Simulation summary

Compound; Space group; System; experimental value; Theory; Volume [Å³/atom]
ordered K0.8Na0.2Cl; I4/m; P = 2 GPa; -; DFT-PBE; 27.7
Mo; Im-3m; -; volume = 15.58 Å³/atom (diffraction); DFT-PBEsol; 15.5
ordered TaAs0.5P0.5; P-6m2; ε_[11-20] = +3%, uniaxial; -; SevenNet-0 (machine-learned potential); 16.9
Sb2POBr; P4/nmm; -; -; DFT (LDA); 21.4
ordered In0.5Ga0.5N; P3m1; biaxial ε∥ = -0.75%, (0001) plane; -; PET-OMAD-S (machine-learned potential); 13.3
Cs4Mn3ZnF12; R-3m; -; -; PBE+U; 17.9
HfSiO4; P21; -; HfSiO4 (I41/amd): volume = 10.73 Å³/atom (diffraction); DFT-PBEsol; 20.8
TaGaAs; C2; -; -; DFT-PBE; 16.7
LaB12Pb; P4/mmm; biaxial ε∥ = +1%, (001) plane; -; PET-MAD-S 1.6 (machine-learned potential); 10.6
La3MnSnO8; Cmcm; -; -; PBE+U; 15.9
Ni5Cu3In4; P3m1; +1% uniaxial strain along [0001]; -; SevenNet-0 (machine-learned potential); 14.3
delta-WN; P-6m2; -; volume = 10.23 Å³/atom (diffraction); SevenNet-l3i5 (machine-learned potential); 10.4